According to r2SCAN meta-GGA, Ba4 Cu1 Ni1 O12 Ti2 (No. 8) has a formation energy of -2.6 eV per atom. At the r²SCAN, with the LDA for the positron level, Mo4 Ta1 Ti1 (No. 65) shows a positron lifetime in the perfect crystal of 110 ps. According to HSE06 hybrid DFT, O1 Si1 Sr3 (No. 176) (spin-unpolarized) has a calculated band gap of 1.6 eV. Experiment gives O1 Si1 Sr3 (Pnma) an optical gap of 0.84 eV (from a Tauc plot for a direct gap, at room temperature, by diffuse reflectance, on a pressed powder). According to r2SCAN meta-GGA, Ba1 Si1 (No. 63) has a formation energy of -0.5 eV per atom. In the lab, it shows a formation enthalpy of -100 kJ/mol, or -0.519 eV per atom (give or take 0.03, by Knudsen effusion). According to r2SCAN meta-GGA, Se1 Si5 Zr4 (No. 63) has a bulk modulus of 129 GPa. At the r2SCAN meta-GGA level, O6 Tl2 W1 (No. 136) shows a density of 9.51 g/cm³ and a cohesive energy of 4.63 eV/atom. At the HSE06 hybrid DFT level, beta-AgAlO2 shows a magnetic moment of 0.0 μB per atom. At the r2SCAN meta-GGA level, the (100) facet of Eu3 Ga1 O1 (No. 140) shows a surface energy of 0.7 J/m². According to r2SCAN meta-GGA, the (016) surface of IrPt3Pb4 (P21/m) has a work function of 4.2 eV. At the r2SCAN meta-GGA level, Cd3 Ge1 Na2 O6 (No. 12) shows a formation energy of -1.5 eV per atom. According to r2SCAN meta-GGA, Cu1 Lu1 Se2 (No. 12) has a density of 7.39 g/cm³, an energy above competing phases of 10 meV/atom and a cohesive energy of 4.68 eV/atom. Measurements on Cu1 Lu1 Se2 (trigonal, P-3) find a density of 7.35 g/cm³ (X-ray). At the r²SCAN+rVV10 level, Hf1 S6 Zn4 (No. 10) shows a magnetic moment of 0.0 μB per atom. At the r²SCAN+rVV10 level, C1 N2 Ra1 (No. 140) shows a magnetic moment of 0.0 μB per atom. At the the study of doping limits (r²SCAN+rVV10, against HSE06's band edges) level, O1 Te1 Th1 (No. 129) shows a p-type doping limit above the valence-band top of -0.82 eV and a n-type doping limit below the conduction-band bottom of -1.16 eV. At the r2SCAN meta-GGA level, Au8 Ge8 K1 Sc6 Sr1 (No. 156) shows a bulk modulus of 78 GPa. At the HSEsol level, Ba24IrSb7(BO3)8 (P-3m1) shows a calculated band gap with spin-orbit coupling of 1.63 eV, a density of 5.31 g/cm³ and an energy above competing phases of 21 meV/atom. At the DD-r²SCANH with spin-orbit coupling level, Mg1 O4 Zn3 (No. 186) shows a calculated band gap of 4.3 eV. In the lab, Mg0.25Zn0.75O (alloy, wurtzite, P63mc) shows a band gap of 3.8 eV (film, 300 K, optical absorption). According to r2SCAN meta-GGA, Sn7O8 (F-43m) has a formation energy of -1.4 eV per atom. According to r2SCAN meta-GGA, Ag2 C1 V2 (No. 164) has a magnetic moment of 0.0 μB per atom. At the r2SCAN meta-GGA level, Sc2Ta2W3Re2 (I4/mmm) shows a density of 14.42 g/cm³, an energy above competing phases of 38 meV/atom, a cohesive energy of 7.18 eV/atom and a states at Fermi level of 0.34 per eV per atom. At the r2SCAN meta-GGA level, Cd2 Li3 O6 Sb1 (No. 12) shows a volume of 11 Å³ per atom. According to r2SCAN meta-GGA, RaO (Fm-3m) has a bulk modulus of 67 GPa. According to r²SCAN+rVV10, Li1 Pd2 Sc1 Te2 (No. 166) has a formation energy of -0.9 eV per atom. At the r²SCAN+rVV10 level, RbYO2 (R-3m) shows a formation energy of -3.0 eV per atom.